DFT results

1. NbZn2 [P6/mmm]: WC calculated band gap 0.00 eV
2. Mn6Se4TeS [Cm]: DFT (LDA) density of states within about 0.4 eV of the Fermi level 0.421 states/eV per atom, spin polarisation near the Fermi level -75.21 %, largest spin moment on one atom 4.846 μB
3. Ag4Al [Immm]: PET-OMAD-S (machine-learned potential) volume 16.3 Å³ per atom
4. NaAlSe2 [C2/c], -0.8% biaxial strain in the (001) plane: r2SCAN-L mean in-plane stress, positive in tension -0.302 GPa
5. TiNbCoSi2 [I-4m2], at 5 GPa: TM magnetic moment 0.39 μB per atom
6. Rb2HgSnTe4 [I-42m]: PET-OMAD-S (machine-learned potential) volume 44.6 Å³ per atom
7. AgMn2InTe4 [I-42m], +0.75% biaxial strain in the (001) plane: PBEsol+U magnetic moment 0.00 μB per atom
8. zircon-type scandium vanadate [I41/amd], at 8 GPa: MACE-MPA-0 (machine-learned potential) (remark: without LO-TO splitting) highest zone-center phonon 942 cm⁻¹; vs experimental value: ScVO4 (I41/amd) at ambient pressure: highest zone-centre phonon = 914.2 cm⁻¹ (powder, Raman)
9. WMoSSe3 [P3m1]: DFT-PBEsol calculated band gap 0.72 eV
10. Bi3SbSi2O10 [P1]: DFT-PBEsol highest zone-centre vibration of the computed cell 1014 cm⁻¹
11. HfNi2Si2 [I4/mmm], at 20 GPa: PET-MAD-S 1.6 (machine-learned potential) volume 12.1 Å³ per atom
12. TiCu2Ge [P4/mmm]: DFT-PBEsol volume 13.3 Å³ per atom